First-principles data

In the lab, Sr5Nb4O15 (P-3c1) shows a volume of 13.30 Å³/atom (293 K, diffraction). revPBE gives trigonal Sr5Nb4O15 (P-3c1, No. 165) an average volume per atom of 14.0 A^3/atom.
In experiments on AgBiP2Se6 (R-3), the volume is 25.30 Å³/atom (293 K, diffraction). vdW-DF3-opt2 predicts that rhombohedral AgBiP2Se6 (R-3, No. 148) has an average volume per atom of 25.3 A^3/atom.
Measurements on HgCl (I4/mmm) find a volume of 27.35 Å³/atom (diffraction). B3LYP gives tetragonal dimercury dichloride (I4/mmm, No. 139) an average volume per atom of 33.5 A^3/atom.
As measured, HfRh (Pm-3m) has a volume of 16.80 Å³/atom (diffraction). MACE-MPA-0 (a learned potential that was trained on PBE), at its own relaxed structure and not DFT's gives CsCl-type HfRh an average volume per atom of 17.5 A^3/atom.
Experimentally, Cr23C6 (Fm-3m) has a volume of 10.41 Å³/atom (diffraction). DFT-PBEsol gives cubic Cr23C6 (Fm-3m, No. 225) an average volume per atom of 9.8 A^3/atom.
As measured, Gd4GaSbS9 (Aea2) has a volume of 22.16 Å³/atom (293 K, diffraction). B3LYP gives Gd4GaSbS9 (Aea2) an average volume per atom of 24.0 A^3/atom.
Measurements on Ho (P63/mmc) find a volume of 31.12 Å³/atom (diffraction). DFT-r2SCAN predicts that hcp holmium has an average volume per atom of 31.6 A^3/atom.
Experiment gives PbFeO(BO3) (Pnma) a volume of 12.39 Å³/atom (293 K, diffraction). DFT-PBE gives orthorhombic PbFeO(BO3) (Pnma, No. 62) an average volume per atom of 13.1 A^3/atom.
As measured, Cs2W3O9(TeO3) (P63) has a volume of 16.03 Å³/atom (296 K, diffraction). RPBE predicts that hexagonal Cs2W3O9(TeO3) (P63, No. 173) (remark: it relaxed far from the starting structure) has an average volume per atom of 18.4 A^3/atom.
In the lab, Ba2ZnWO6 (Fm-3m) shows a volume of 13.37 Å³/atom (diffraction). DFT (LDA) gives double perovskite barium zinc tungstate an average volume per atom of 12.8 A^3/atom.
vdW-DF-cx gives Ti3GeC2 MAX phase an average volume per atom of 12.1 A^3/atom.
In the lab, Y2SiO5 (C2/c) shows a volume of 13.32 Å³/atom (diffraction). RPBE predicts that X2-yttrium monosilicate (C2/c, No. 15) has an average volume per atom of 14.2 A^3/atom.